First-principles data

KZrVF7 in Pnna | r²SCAN+U | V/N 14.0 Å³ per atom [experimental value: volume = 14.17 Å³/atom (diffraction)]
Na2MgSnTe4 in I-42m, tetragonal, (110) slab | r²SCAN+rVV10 | surface energy 0.26 J m-2